According to PBEsol, La4LuSc3O12 (P-1) (+1.5% shear strain between [010] and [100]) has a calculated direct band gap of 3.789 eV.
According to HSE06, BaSnHfTiO6 (F-43m) has a calculated direct band gap of 3.847 eV.
According to RPBE, NbTaAg₂O₆ (#83) has a calculated direct band gap of 1.180 eV.
At the HSEsol level, ordered Hf₀.₂₅Ti₀.₇₅O₂ (#121) shows a calculated direct band gap of 4.086 eV.
According to HSE06@PBE, AlB₂N₃ (#8) ((001) in-plane biaxial strain of -1.2%) has a calculated direct band gap of 5.067 eV.
At the SCAN level, cubic strontium fluoride (#225) ((001) in-plane biaxial strain of +0.5%) shows a calculated direct band gap of 7.364 eV.
At the rev-vdW-DF2 level, Lu₂Si₂O₇ (lutetium pyrosilicate) (#12) shows a calculated direct band gap of 4.624 eV. When Lu2Si2O7 (C2/m) is measured, the optical gap is 7.15 eV (10 K, exciton peak in synchrotron VUV luminescence excitation).
According to HSE06, MgCdZn2S4 (P3m1) (-1% biaxial strain in the (0001) plane) has a calculated direct band gap of 2.645 eV.